DFT results

According to GGA-PBEsol, ZrNbBi (space group I4/mmm, #139) has an atomic volume of 21.8 Å³/atom.

According to GGA-PBEsol, SrSi2 (space group P6_3/mmc, #194) has a ρ_0λ within the basal plane of 13.86 10⁻¹⁶ Ω m², a ρλ product along [001] of 26.58 10⁻¹⁶ Ω m², an E − E(I41/amd) of 39.22 meV/atom, a Poisson's ratio (Voigt–Reuss–Hill average) of 0.298, a longitudinal sound speed in the polycrystalline material of 5.176 km/s and a transverse acoustic velocity v_T in polycrystalline form of 2.775 km/s.

At the HSE level, SnTiGe2Te2 (space group P4mm, #99) (+2.4% uniaxial strain along [001], other dimensions held) shows a lowest zone-center optical phonon frequency (negative if imaginary) of 23.68 cm⁻¹.

At the MACE-MPA-0+D3(BJ) (machine-learned potential) level, AuPSeS (space group P1, #1) shows an atomic volume of 23.1 Å³/atom.

According to HISS, rock-salt InAs (space group Fm-3m, #225) has an atomic volume of 22.5 Å³/atom. Experiment gives InAs (F-43m) a volume of 27.79 Å³/atom (diffraction).

According to r²SCAN+D3(BJ)-ATM, C49 TiSi2 (space group Cmcm, #63) (+1.5% uniaxial strain along [001]) has a calculated bandgap energy of 0.00 eV. Experiment gives unstrained TiSi2 (C49, Cmcm) a band gap of 0 eV (metallic, no gap).

At the HSE level, V2CPb (space group P63/mmc) (on the lattice of V2CSn) shows a DOS within ~0.2 eV of E_F of 0.342 states/eV per atom.

At the HSE03 level, BaInBO3F2 (space group P6_3/m, #176) shows a calculated direct gap E_g,dir of 5.739 eV.

According to GGA-PBEsol, NbVRh2Pt2Zn2 (space group C222, #21) (remark: doubtful: it relaxed to a cell whose proportions differ from the given one's by over 8%) has an incompressibility of 234 GPa.

According to r²SCAN, Ba2AgO2F (space group R-3m) has an arithmetic mean of the Voigt and Reuss shear moduli of 13.15 GPa, a Young's modulus (Voigt–Reuss–Hill average) of 36.34 GPa, an elastic stiffness c11 of 80.37 GPa, an elastic stiffness c12 of 51.15 GPa and an elastic stiffness c13 of 40.35 GPa.

According to MACE-MPA-0 (machine-learned potential), Mn3Sn (space group P4mm, #99) (remark: doubtful) has an atomic volume of 14.7 Å³/atom. As measured, Mn3Sn (P63/mmc) has a volume of 15.77 Å³/atom (diffraction).

At the HISS+SOC level, TaNbSi2C4 (space group P3m1, #156) (remark: doubtful: the average over energy may be far from the value at the Fermi level itself, and can even change the other way) shows a DOS within ~0.2 eV of E_F of 0.201 states/eV per atom.

At the GGA-PBEsol level, PdNiAgIn2 (space group P3m1, #156) (at 12 GPa) shows a ρλ product along [001] of 10.70 10⁻¹⁶ Ω m².

At the r²SCAN level, Ga6P3As2Sb (space group P-4m2, #115) (remark: doubtful) shows a κ_L,c(300 K) of 18.82 W/(m K).

At the rev-vdW-DF2 level, Cs2AgNbSe4 (space group Fddd, #70) shows a calculated bandgap energy of 1.78 eV.

At the r²SCAN level, V3Mn2Fe (space group P4/mmm, #123) (remark: doubtful; without LO-TO splitting) shows a highest phonon wavenumber at q = 0 (without LO–TO splitting) of 283 cm⁻¹.